At the DFT-PBEsol level, NbTaSrLi2O7 (#129) shows a volume per atom of 11.7 Å³ per atom. At the DFT-PBE level, ZrPb2O6 (C222) (remark: doubtful) shows a me* of 1.83 m_e. At the PBE+D2 level, ordered In0.5Al0.5P0.5Sb0.5 (#25) (remark: doubtful: it includes the strain energy of another functional's geometry) shows an E_form of -0.07 eV per atom. At the HSE06@PBE level, Zn2CdSnO4 (#6) shows a calculated minimum direct band gap of 1.951 eV. According to DFT-r2SCAN, Co (Im-3m) has a density of states within about 0.2 eV of the Fermi energy of 0.955 states/eV per atom, an average vF of 4.921 10⁵ m/s, a spin polarisation of the electronic states near the Fermi level of -71.84 % and a largest local magnetic moment (spin contribution) of 1.966 Bohr magnetons. In experiments on Co (Im-3m), the ordered moment is 1.7 μB (film, for Co). According to DFT-PBE, SnTi3 (#221) has a Poisson's ratio (Hill) of 0.363. According to DFT-PBEsol, NbWMo (P3m1) has a volume per atom of 16.0 Å³ per atom. According to DFT-r2SCAN, MnNi (#166) (remark: doubtful) has a density of states within about 0.2 eV of the Fermi energy of 1.556 states/eV per atom and an average vF of 2.911 10⁵ m/s.